Computed values

## PdSbF6 (#225), neutral Pd self-interstitial (Pd_{i}), periodic cell with 32 atoms
DFT (PBEsol) results
average DOS within approximately ±0.4 eV of the Fermi level: 0.749 states/eV per atom

## In8As5Sb3 (#6), substitutional Ga on the In site (Ga_{In}) (site 8 of 8), 1 of 16 replaced
DFT (r2SCAN) results
a: 6.239 angstrom
b-axis length: 4.418 angstrom
c: 17.71 angstrom
avg. dopant–NN distance (4 neighbors): 2.559 angstrom
change in average atomic volume: -1.300 %

## Mg2Pt (I4/mcm)
DFT (r2SCAN) results
a: 6.313 angstrom
c: 5.645 angstrom
D_calc: 7.194 g/cm^3
⟨d_NN⟩: 2.707 angstrom
shortest interatomic distance d_min: 2.707 angstrom
measured: a = 6.334, c = 5.621 Å (cell quoted from ICSD entry 245120)

## Ti2HfN3 (#2), neutral Hf antisite on the Ti site (Hf_{Ti}) (site 2 of 2), periodic cell with 24 atoms
DFT (r2SCAN) results
mean radial shift ⟨Δr⟩ of the defect's first neighbours (negative if inward): 0.031 angstrom
max. displacement of host atoms: 0.064 angstrom

## ScZrNi2 (Fm-3m), neutral Sc-on-Ni antisite, 32-atom cell, from the pure elements
DFT (r2SCAN) results
remark: doubtful
E_form: 2.41 eV

## AlBNP (#26), neutral Al vacancy (V_{Al}), pure-element reservoirs, 64-atom supercell
DFT (PBEsol) results
remark: doubtful: the cell isn't fully relaxed
E_form: 4.00 eV

## (001) GaNbF6 surface (#225), 13.4 Å thick film
DFT (PBEsol) results
⟨d_NN⟩: 1.971 angstrom
vertical distance between the film's topmost and bottommost nuclei: 12.53 angstrom
shortest interatomic distance d_min: 1.865 angstrom

## ZrSc3O (#221)
DFT (r2SCAN) results
average DOS within approximately ±0.4 eV of the Fermi level: 1.259 states/eV per atom

## Co3RuMn4 (#47), substitutional Ir on the Ru site (Ir_{Ru}), 1 of 4 replaced
DFT (r2SCAN) results
substitutional energy: -0.84 eV

## scandium orthotantalate (ScTaO4) (#31), (100) surface, 7.8 Å thick film
hybrid DFT (HSE06) results
ionization potential (IP): 8.44 eV

## (100) CoRuCaSi2 surface (#119), 10.0 Å thick film
PET-OMat-S (machine-learned potential) results
surface energy: 1.83 J/m^2

## Ni5Pd2Pt (#25), neutral Ni vacancy (V_{Ni}) (site 5 of 5), periodic cell with 32 atoms
r2SCAN+rVV10 results
remark: doubtful: the cells may be in different spin or electronic states, so their differences needn't come from the stated change
average DOS within approximately ±0.4 eV of the Fermi level: 1.054 states/eV per atom
spin polarisation near the Fermi level: -69.22 %
total spin moment per cell: 20.33 Bohr magnetons

## Al2Au2Zr, film, in (100) orientation,, around 8 Å in thickness
rMS-RPBEl results
average DOS within approximately ±0.2 eV of the Fermi level: 0.536 states/eV per atom

## (010) V2TiC surface (#63), 4.3 Å thick film
DFT (r2SCAN) results
average DOS within approximately ±0.2 eV of the Fermi level: 1.069 states/eV per atom

## thortveitite-type lutetium disilicate, substitutional Se on the O site (Se_{O}) (site 3 of 3), 1 of 28 replaced
vdW-DF-cx results
calculated largest spacing between adjacent energy levels near the Fermi level: 3.670 eV
calculated E_LUMO − E_HOMO: 3.670 eV
measured: undoped Lu2Si2O7 (C2/m): optical gap = 7.15 eV (10 K, exciton peak in synchrotron VUV luminescence excitation)

## GaCa5Ge2 (#140), substitutional In on the Ge site (In_{Ge}), 1 of 8 replaced
HSE12s results
average DOS within approximately ±0.4 eV of the Fermi level: 0.528 states/eV per atom

## Rb3NiO2, (100) film, about 9 Å thick, with K for the outermost Rb
HISS results
calculated bandgap energy: 1.43 eV

## (010) GaNiAg2F8 surface (#65), 3.7 Å thick film
SevenNet-0 (machine-learned potential) results
surface energy: 0.11 J/m^2

## (010) Nb2TaHf3C6 surface (#12), 4.8 Å thick film
DFT (PBEsol) results
electron work function: 3.80 eV

## Zn5Cd3S5Se3 (#1), neutral S antisite on the Se site (S_{Se}) (next to 3 Cd and 1 Zn), periodic cell with 32 atoms
hybrid DFT (HSE06) results
mean radial shift ⟨Δr⟩ of the defect's first neighbours (negative if inward): -0.077 angstrom
max. displacement of host atoms: 0.102 angstrom

## (0001) InZn2La4 surface (#166), 8.4 Å thick film
DFT (PBEsol) results
surface energy: 0.80 J/m^2

## ZnCdMgTe3 (#44)
HISS results
calculated bandgap energy: 2.48 eV

## Be2GeSiAsP3 (#1)
vdW-DF-cx results
remark: doubtful: it includes the strain energy of another functional's geometry
Be2GeSiP4–Be2GeSiAs4 mixing energy (I-4 endmembers as reference): 4.046 meV atom⁻¹

## AlIn2PSb2 (#119), substitutional Si on the Al site (Si_{Al}), 1 of 5 replaced
DFT (r2SCAN) results
a: 4.386 angstrom
c: 18.76 angstrom
avg. dopant–NN distance (4 neighbors): 2.625 angstrom
change in average atomic volume: 0.557 %

## FeSi2 (Fm-3m), (110) surface, 3.8 Å film
DFT (r2SCAN) results
average DOS within approximately ±0.2 eV of the Fermi level: 0.423 states/eV per atom

## Sc2GeSb2Te7 (P-3m1), P substituting for Te (next to 3 Sc), 1 in 21
hybrid DFT (HSE06) results
remark: doubtful: it includes the strain energy of another functional's geometry
substitutional energy: 1.53 eV

## IrCs2Cl4Br2 (#139)
rMS-RPBEl results
calculated bandgap energy: 0.00 eV

## CoSn8 (P-62m), (10-10) surface, 20.8 Å film
DFT (PBEsol) results
surface energy: 0.36 J/m^2

## MgBeZn2O4 (I-42m), neutral Zn vacancy, 40-atom cell, from the pure elements
hybrid DFT (HSE06) results
remark: doubtful: it includes the strain energy of another functional's geometry
E_form: 6.77 eV

## Co2Y3, film, in (0001) orientation,, around 12 Å in thickness
hybrid DFT (HSE06) results
average DOS within approximately ±0.2 eV of the Fermi level: 0.651 states/eV per atom

## NiNbGe (#62)
hybrid DFT (HSE06) results
calculated bandgap energy: 0.00 eV

## Zn2BeS3 (#44)
DFT (r2SCAN) results
calculated E_g (direct): 3.507 eV